At the optB88-vdW level, AlB2-type HfB<sub>2</sub> [No. 191] shows a DOS near E<sub>F</sub> (about ±0.2 eV) of 0.097 states/eV per atom. According to DFT (PBEsol), substitutional Ta on the Zr site (TaZr) in rhombohedral PbAlRh<sub>4</sub>Zr<sub>2</sub> [No. 166] (1 out of 8) has a unit-cell parameter a of 4.467 Å, a c-axis length of 22.82 Å, a doped-site bond distance d<sub>avg</sub>, averaged over the 7 nearest neighbours of 2.635 Å and a relative change in volume per atom of -0.350 %. At the DFT (PBEsol) level, a (001) film of NbH (about 8 Å thick, with Br for the outermost H) shows an electron work function of 3.81 eV. According to DFT (PBE), monoclinic ordered GaP<sub>0.8</sub>As<sub>0.2</sub> [No. 8] has a heat of formation of -0.41 eV per atom. According to PET-MAD-S 1.6 (machine-learned potential), the (11-20) surface of Co2NiSi6 [P-3m1] (3.8 Å film) has a surface energy of 1.74 J/m^2. At the DFT (PBEsol) level, the (100) facet of orthorhombic Si<sub>3</sub>CGe<sub>2</sub> [No. 44] (film 3.6 angstroms in thickness) shows an electron affinity (EA) of 4.26 eV. At the DFT (PBEsol) level, the (100) surface of TaNbN2 [Imm2] (7.2 Å film) shows an electron work function of 4.80 eV. According to MACE-MPA-0 (machine-learned potential), S1 Se1 Te2 Zn4 [#25] has a Debye temperature from elastic wave velocities of 240.6 K. At the WC level, the (100) facet of tetragonal NiCo<sub>2</sub>Fe [No. 119] (film 7.0 angstroms in thickness) (remark: doubtful: it includes the strain energy of another functional's geometry) shows a surface energy of 3.17 J/m^2. At the HSE06@PBE level, the (001) facet of triclinic ordered PbSe<sub>0.5</sub>Te<sub>0.5</sub> [No. 2] (film 21.8 angstroms in thickness) shows a computed minimum direct band gap of 0.875 eV. Experiment gives bulk PbSe0.5Te0.5 (alloy, Fm-3m) a band gap of 0.3 eV (300 K, optical gap). At the DFT (PBEsol) level, NaTlGa2Te4 [I422] shows a heat of formation of -0.45 eV per atom. According to DFT (PBEsol), the (11-20) facet of rhombohedral Ti<sub>2</sub>C [No. 166] (film 6.1 angstroms in thickness) has an average nearest-neighbour interatomic distance of 2.035 Å, a separation of the film's two opposite outermost atomic planes of 4.538 Å and a minimum atomic pair distance r<sub>min</sub> of 1.999 Å. According to vdW-DF-cx, the (010) facet of monoclinic GaCsSe<sub>3</sub> [No. 14] (film 6.4 angstroms in thickness) has a valence band maximum below the vacuum level of 4.11 eV. According to HSE06@PBE, a 2D slab of rhombohedral Sn<sub>3</sub>S<sub>5</sub>Se [No. 146] (layer count 3) (remark: doubtful) has a valence band maximum below the vacuum level of 7.17 eV. According to DFT (r2SCAN), substitutional Ga on the Sn site (GaSn) (site 3 of 4) in monoclinic Sn<sub>8</sub>Cu<sub>5</sub>Au<sub>3</sub> [No. 10] (doped with 6.25% gallium) has a DOS near E<sub>F</sub> (about ±0.4 eV) of 0.324 states/eV per atom. According to PET-MAD-S 1.6+D3(BJ) (machine-learned potential), the (010) facet of monoclinic CsGeBr<sub>2</sub>Cl [No. 8] (film 8.0 angstroms in thickness) has a surface energy of 0.17 J/m^2. According to PET-OMat-S (machine-learned potential), trigonal In<sub>3</sub>NiPd [No. 156] has a lowest zone-centre optic mode frequency (negative when imaginary) of 88.04 1/cm. At the DFT (r2SCAN) level, the (001) facet of monoclinic NaSbO<sub>2</sub> [No. 15] (film 4.4 angstroms in thickness) shows a surface energy of 0.40 J/m^2. At the optB88-vdW level, the (110) facet of tetragonal Pt<sub>3</sub>Ir [No. 123] (film 7.9 angstroms in thickness) shows a computed E<sub>gap</sub> of 0.00 eV. At the SCAN level, tetragonal ZnCa<sub>2</sub>N<sub>2</sub> [No. 139] shows a computed width of the largest electronic gap close to E<sub>F</sub> of 0.961 eV and a computed E<sub>LUMO</sub> − E<sub>HOMO</sub> of 0.961 eV. As measured, it has a band gap of 1.6 eV (crystalline ZnCa2N2, powder). According to DFT (PBEsol), monoclinic Al<sub>3</sub>GaIn<sub>2</sub>P<sub>3</sub>As<sub>3</sub> [No. 8] has a mean Ga–neighbor distance (4 nearest neighbors) of 2.393 Å and a mean In–neighbor distance (4 nearest neighbors) of 2.556 Å. At the r²SCAN+D3(BJ) level, a neutral O vacancy (next to 2 Mg and 2 Sn) in MgSn3O4 [Pmm2] (32-atom cell, from the pure elements) shows a formation enthalpy of 5.33 eV. According to WC, the (010) facet of orthorhombic WNb [No. 65] (film 6.7 angstroms in thickness) has an electron work function of 4.76 eV. According to DFT (PBE), a neutral C antisite on the Hg site (CHg) in tetragonal HgTi<sub>2</sub>C<sub>2</sub> [No. 99] (40-atom simulation cell) has a DOS near E<sub>F</sub> (about ±0.4 eV) of 0.356 states/eV per atom.